Compound, Space group, System, observed, Theory, Remark, Highest phonon wavenumber at q = 0 (without LO–TO splitting) [cm^-1]
Ga3Co4Ge, "P4/mmm, No. 123", -, -, PET-OMat-S (machine-learned potential), without LO-TO splitting, 233
Fe6O, "P-31m, No. 162", -, -, DFT (PBEsol), without LO-TO splitting, 462
15R-ZnS, -, -, ZnS (F-43m): highest zone-centre phonon 277 cm⁻¹ (Raman scattering at room temperature), DFT (PBEsol), without LO-TO splitting, 338
GaTiBr6, "R-3, No. 148", -, -, SevenNet-l3i5 (machine-learned potential), without LO-TO splitting, 205
RbCN, "Pmmn, No. 59", -, -, DFT (r2SCAN), without LO-TO splitting, 2139
Pd5Co4, "I4/mmm, No. 139", -, -, SevenNet-0 (machine-learned potential), without LO-TO splitting, 222
SrKSb, "P4/nmm, No. 129", -, -, DFT (PBEsol), without LO-TO splitting, 140
Ti3Cu2In3, P-62m, -, -, SevenNet-0 (machine-learned potential), without LO-TO splitting, 181
ZnCd2MgTe4, "Pmm2, No. 25", -, -, DFT (PBEsol), without LO-TO splitting, 251
TiMg2O4, "I-42d, No. 122", -, "TiMg2O4 (alloy, Fd-3m): highest zone-centre phonon 728 cm⁻¹ (Raman spectroscopy)", DFT (PBEsol), without LO-TO splitting, 767
In3LiP2Te2, "P-4m2, No. 115", -, -, PET-MAD-S 1.6+D3(BJ) (machine-learned potential), without LO-TO splitting, 363
CrMn2B6, "P6/mmm, No. 191", -, -, DFT (PBEsol), without LO-TO splitting, 983
GaIr3La2Si4, "P-4m2, No. 115", -, -, PET-MAD-S 1.6 (machine-learned potential), without LO-TO splitting, 307
CaAs4, "P21/c, No. 14", -, -, PET-OMAD-S+D3(BJ) (machine-learned potential), without LO-TO splitting, 273
C5H5NS3, "P-1, No. 2", -, -, r2SCAN+D3(BJ), without LO-TO splitting, 3182
AlLa2O2, "I4/mmm, No. 139", -, -, hybrid DFT (HSE06), without LO-TO splitting, 447
Mo4IrRhNi2, P4/mmm, -, -, DFT (PBEsol), without LO-TO splitting, 227
Ti5Co6Cu, Immm, -, -, MACE-MPA-0 (machine-learned potential), without LO-TO splitting, 304
W3Zr5, "P4/mmm, No. 123", -, -, SevenNet-l3i5 (machine-learned potential), doubtful: it relaxed to a cell whose proportions differ from the given one's by over 8%; without LO-TO splitting, 223
NiAgCo4, "P-6m2, No. 187", -, -, MACE-MPA-0 (machine-learned potential), without LO-TO splitting, 251
C14H8ClNO2, "P212121, No. 19", under 4.5 GPa pressure, -, r2SCAN+D3(BJ), without LO-TO splitting, 3273
CdPt5, "Cmmm, No. 65", -, -, SevenNet-l3i5 (machine-learned potential), without LO-TO splitting, 167
Cu2CeSi2, "I4/mmm, No. 139", under 12 GPa pressure, -, MACE-MPA-0 (machine-learned potential), without LO-TO splitting, 486
C2H3P, "Cmc21, No. 36", under 4.5 GPa pressure, -, rVV10, without LO-TO splitting, 2955